First-principles data

- germanium in C2/m, No. 12: GFN1-xTB (tight binding) volume per atom 25.2 Å³ per atom [experiment: Ge (Fd-3m): volume = 22.64 Å³/atom (298 K, diffraction)]
- B31 nickel monosilicide: r2SCAN meta-GGA volume per atom 11.9 Å³ per atom [experiment: volume = 12.10 Å³/atom (diffraction)]
- Hf2Ge in I4/mcm: GGA-PBEsol volume per atom 18.9 Å³ per atom
- ordered In0.5Ga0.5Te in Pm, No. 6: PBE+D3(BJ) volume per atom 32.2 Å³ per atom
- K3AuSi4 in Pmmn, No. 59: r2SCAN meta-GGA volume per atom 29.2 Å³ per atom
- ordered Sn0.125Si0.375Ge0.5 in Cm, No. 8: GFN1-xTB (tight binding) volume per atom 24.1 Å³ per atom
- NaLaO2 in I41/amd: GGA-PBE volume per atom 16.8 Å³ per atom
- La4Ag8Mg3In in Pm-3m, No. 221: GGA-PBE volume per atom 24.0 Å³ per atom
- ordered PdTe0.5S1.5 in P2_1, No. 4: MACE-MPA-0 (machine-learned potential) volume per atom 18.9 Å³ per atom
- LiY3S3TeSe in P-6, No. 174: GGA-PBE volume per atom 36.8 Å³ per atom
- L12 VPt3: MEAM (force field) volume per atom 14.4 Å³ per atom [experiment: volume = 14.59 Å³/atom (diffraction)]
- cubic CsPbCl3 in Pm-3m: GGA-PBEsol volume per atom 35.4 Å³ per atom [experiment: volume = 35.22 Å³/atom (diffraction)]